Simulation summary

crystal & symmetry & system & experiment & functional & remark & result \\
\hline
Ba3Al2ZrO8 & Cm & - & - & DFT-PBEsol & - & direction-averaged hole mass mh (harmonic mean) 1.718 mₑ \\
arsenic tritelluride (As2Te3) & - & nanosheet, +1.6% biaxial strain in its plane & - & PBE0@PBE & - & computed minimum vertical band gap 1.713 eV \\
ZrNb2MoN4 & #156 & on the lattice of ZrW2MoN4 & - & rSCAN & - & density of states within about 0.2 eV of the Fermi energy 0.275 states/eV per atom \\
GaAl2As2P & #8 & +1.2% uniaxial strain along [100] & - & DFT-PBE & - & volume per atom 23 Å^3/atom \\
ordered Al0.5In0.5N & #156 & - & - & DFT-PBE & - & min. optical phonon freq. at Γ (imag. as negative) 144.2 cm⁻¹ \\
CoSb6S2 & #189 & - & - & DFT (LDA) & - & min. optical phonon freq. at Γ (imag. as negative) -167.6 cm⁻¹ \\
Tl2OsCl3Br3 & #42 & +3.6% biaxial strain in the (001) plane, other dimensions held & - & DFT-PBEsol & - & computed bandgap energy 0.0 eV \\
ordered W0.25Mo0.75S2 & #25 & - & - & rev-vdW-DF2 & - & computed bandgap energy 0.8 eV \\
BiVAl2O6 & #146 & - & - & DFT-PBEsol & - & volume per atom 10 Å^3/atom \\
Na3CuI4 & #215 & - & - & DFT-PBE & - & B0 14 GPa \\
zincblende boron nitride & - & +1% biaxial strain in the (001) plane & unstrained BN (zinc blende (cubic), F-43m): highest zone-centre phonon = 1056 cm⁻¹ (Raman scattering) & PBE+D4 & without LO-TO splitting & highest optical phonon frequency at Γ 1033 cm⁻¹ \\
BeHgZn2Te4 & #5 & +2.4% biaxial strain in the (001) plane & - & DFT-PBEsol & - & longest Hg bond length in the first coordination shell 2.816 Å; ε⊥ (normal to the (001) plane) -1.659 % \\